Computed values

* IrPdGe (P-62m): PBE cell volume per atom 15 Å³/atom
* ordered Ga0.5Al0.5Bi (P-4m2), ε_[001] = -1%, uniaxial: PBE cell volume per atom 33 Å³/atom
* ZrTi3O8 (C2/m), -1% biaxial strain in the (001) plane: GFN1-xTB (tight binding) cell volume per atom 10 Å³/atom
* KLiBi2O6 (R32), under 12 GPa: PET-OMAD-S (machine-learned potential) cell volume per atom 12 Å³/atom
* 6H-silicon carbide, starting from the P63mc structure: GFN1-xTB (tight binding) cell volume per atom 11 Å³/atom; vs lab value: volume 10.36 Å³/atom (6-layer polytype, diffraction)
* AuPO2 (R-3m): PBE cell volume per atom 13 Å³/atom
* YSc5GaN7 (Cm), +0.8% biaxial strain parallel to (001): PET-OMAD-S+D3(BJ) (machine-learned potential) cell volume per atom 11 Å³/atom
* VFeN2 (P-4m2), -2% uniaxial strain along [100]: PBEsol cell volume per atom 10 Å³/atom
* β-Sn3N4 (P63/m): PET-OMat-S+D3(BJ) (machine-learned potential) cell volume per atom 17 Å³/atom
* ScLuAl2O6 (P-3m1): PET-OMat-S+D3(BJ) (machine-learned potential) cell volume per atom 11 Å³/atom
* ordered Mg0.25Zn0.75O (Pmm2), ε_[100] = -0.8%, uniaxial: PET-OMat-S+D3(BJ) (machine-learned potential) cell volume per atom 12 Å³/atom
* CsPbBr2Cl (P4/mmm), +0.8% biaxial strain parallel to (100): r2SCAN cell volume per atom 41 Å³/atom
* Cs4PbCl6 (R-3c), -2.4% biaxial strain parallel to (11-20): PET-OMAD-S (machine-learned potential) cell volume per atom 36 Å³/atom
* InGaAsSb (P3m1), at 1.5 GPa: PET-MAD-S 1.6 (machine-learned potential) cell volume per atom 28 Å³/atom
* HfTiVN3 (I4mm): PBEsol cell volume per atom 10 Å³/atom
* Cd5SnS5Se (P3m1), at 0.5 GPa: r2SCAN cell volume per atom 27 Å³/atom